## cubic KCaF₃
PBEsol+D3(BJ) results
electron effective mass: 0.55 m_e

## marcasite-type RuAs2 [Pnnm]
MACE-MPA-0 (machine-learned potential) results
volume: 17.1 Å³/atom
observed: volume 16.61 Å³/atom (diffraction)

## monoclinic samarium copper manganese phosphide Sm₂Cu₉Mn₃P₇ [Pm]
GGA-PBE results
volume: 14.4 Å³/atom
observed: Sm2Cu9Mn3P7 (P-6): volume 14.62 Å³/atom (173 K, diffraction)

## orthorhombic platinum palladium silicide PtPdSi₂ [Pmn2₁]
r²SCAN results
volume: 14.9 Å³/atom

## orthorhombic nickel silicide NiSi [Pmmn]
LDA results
density of states within about 0.2 eV of the Fermi level: 0.267 states/eV per atom
mean Fermi velocity: 5.990 10⁵ m/s

## trigonal cadmium fluoride CdF₂ [P3̄m1]
PBE+D3(BJ) results
density: 6.109 g/cm³
mean distance to the nearest neighbour: 2.312 Å
lattice constant a: 3.710 Å
lattice constant c: 10.29 Å
mean distance from the F site to its 3 nearest neighbours: 2.312 Å
observed: CdF2 (Fm-3m): density 6.382 g/cm³ (293 K, given as specific gravity)

## hexagonal Na₆GeSe [P6̄m2]
MACE-MPA-0 (machine-learned potential) results
bulk modulus: 15 GPa

## β-Ge₃N₄, +1% biaxial strain in the (0001) plane
LAK results
calculated band gap: 2.34 eV

## SnBiSbTe₄, two-dimensional crystal
PBEsol+SOC results
ionization potential: 5.04 eV

## trigonal HfMoCN [P3m1]
GGA-PBE results
volume: 11.3 Å³/atom

## tetragonal tin silicide SnSi₃ [P4̄m2], -1% biaxial strain in the (110) plane
GGA-PBE results
remark: doubtful: the gap is so narrow that the bands may be inverted
hole mass (harmonic mean over directions): 0.153 m_e

## 2H-InAs, -1% biaxial strain in the (11-20) plane
PET-OMat-S (machine-learned potential) results
energy relative to the unstrained cell: 1.638 meV/atom
mean in-plane stress, positive in tension: -0.908 GPa

## cadmium telluride CdTe, +4.5% shear strain between [110] and [001]
GGA-PBEsol results
energy relative to the unstrained cell: 4.263 meV/atom
shear stress: 0.891 GPa

## hexagonal Ti₃Co₃Ge₂Si [P6̄], -1% biaxial strain in the (0001) plane
r²SCAN results
density of states within about 0.2 eV of the Fermi level: 0.656 states/eV per atom
energy relative to the unstrained cell: 2.578 meV/atom
mean in-plane stress, positive in tension: -3.115 GPa

## tetragonal iron zirconium silicide Fe₂ZrSi₂ [I4/mmm], +2.4% biaxial strain in the (001) plane, other dimensions held
LDA results
density of states within about 0.2 eV of the Fermi level: 0.720 states/eV per atom

## cubic bismuth silicide BiSi₃ [Im3̄m], -1% biaxial strain in the (001) plane
r²SCAN results
volume: 20.5 Å³/atom

## tetradymite-type Sb₂SeTe₂
PBE+D3(BJ) results
remark: without LO-TO splitting
highest zone-center phonon: 180 cm-1
observed: highest zone-centre phonon 168 cm⁻¹ (rhombohedral tetradymite-type, 300 K, polarised micro-Raman)

## trigonal Zn₂SeTe [P3m1]
Stillinger-Weber (force field) results
volume: 25.6 Å³/atom

## trigonal Ba-Mg-Bi compound BaMg₂Bi₂ [P3̄m1], -3% biaxial strain in the (0001) plane
GGA-PBE results
lattice constant a: 4.772 Å
lattice constant c: 8.488 Å
density: 5.992 g/cm³
mean distance to the nearest neighbour: 3.053 Å
shortest distance from Ba to its first shell of neighbours: 3.560 Å
longest distance from Ba to its first shell of neighbours: 3.560 Å
observed: unstrained BaMg2Bi2 (Al2CaSi2 type, P-3m1): density 5.95 g/cm³ (X-ray density); unstrained BaMg2Bi2 (P-3m1): a = 4.86, c = 8.22 Å (diffraction)

## indium phosphide InP, -2.25% uniaxial strain along [110]
GGA-PBEsol results
calculated band gap: 0.49 eV
observed: unstrained InP (cubic, F-43m): band gap 1.34 eV (293 K)

## tetragonal lithium calcium antimonide LiCaSb [P4/nmm]
PET-OMat-S+D3(BJ) (machine-learned potential) results
remark: without LO-TO splitting
highest zone-center phonon: 396 cm-1

## InGa2BN4 [Cm], at 10 GPa
LAK results
electron effective mass: 0.26 m_e

## orthorhombic tantalum vanadium niobium silicide TaV₂NbSi₄ [Pmmm], at 4 GPa
GGA-PBEsol results
lattice constant a: 3.359 Å
lattice constant b: 4.356 Å
lattice constant c: 7.535 Å
density: 7.352 g/cm³
mean distance to the nearest neighbour: 2.523 Å

## Pt4SiGe3 [Pm]
revTPSS results
volume: 15.5 Å³/atom